How well do first-principles methods describe KGdS2 (R-3m)?

Volume
- lab: 26.29 Å³/atom (293 K, diffraction)
- lab: 26.20 Å³/atom (303 K, diffraction)
- calculated, SevenNet-0 (machine-learned potential): 26.89 Å³/atom
- calculated, PBE: 26.83 Å³/atom
- calculated, MACE-MPA-0 (machine-learned potential): 26.88 Å³/atom
- calculated, r2SCAN: 26.5 Å³/atom
- calculated, r2SCAN+rVV10: 26.06 Å³/atom
- calculated, PBEsol: 25.61 Å³/atom
- calculated, HSE06: 26.63 Å³/atom

Lattice constant a
- lab: 4.075 Å (α-NaFeO2 type, X-ray diffraction)
- calculated, PBEsol: 4.04 Å

Lattice constant c
- lab: 21.901 Å (X-ray diffraction)
- lab: 21.89 Å (α-NaFeO2 type, X-ray diffraction)
- lab: 21.917 Å (293 K, diffraction)
- calculated, PBEsol: 21.74 Å